- BaSnN3 [Pm-3m], at 3 GPa: DFT (PBE) lowest zone-center optical phonon frequency (negative if imaginary) 119.7 cm-1
- RbAgO [I4/mmm], -1.5% biaxial strain in the (100) plane: GLLB-SC conduction-band effective mass 0.63 m0
- B2 TiPt [Pm-3m]: MACE-MPA-0 (machine-learned potential) cell volume per atom 16.1 Å³ per atom [observed: volume = 16.26 Å³/atom (diffraction)]
- Ga3AlN2As2 [P3m1]: DFT (PBE) DOS within ~0.2 eV of E$_{F}$ 0.131 states/eV per atom
- Zn2BiBr [R-3m]: DFT (PBE) lowest zone-center optical phonon frequency (negative if imaginary) 29.20 cm-1
- AsBi$_{3}$Zr$_{5}$ [No. 193]: LAK cell volume per atom 23.6 Å³ per atom
- Na$_{2}$O [No. 225], -1.2% strain applied along the [111] axis: GW (G0W0@PBE) calculated bandgap 3.49 eV
- ordered Sn$_{0.5}$Ge$_{0.25}$Si$_{0.25}$ [No. 160], -3% strain along [0001], no Poisson relaxation: PET-OMAD-S (machine-learned potential) strain energy 7.662 meV atom⁻¹, stress along the uniaxial loading direction (positive for tension) -3.033 GPa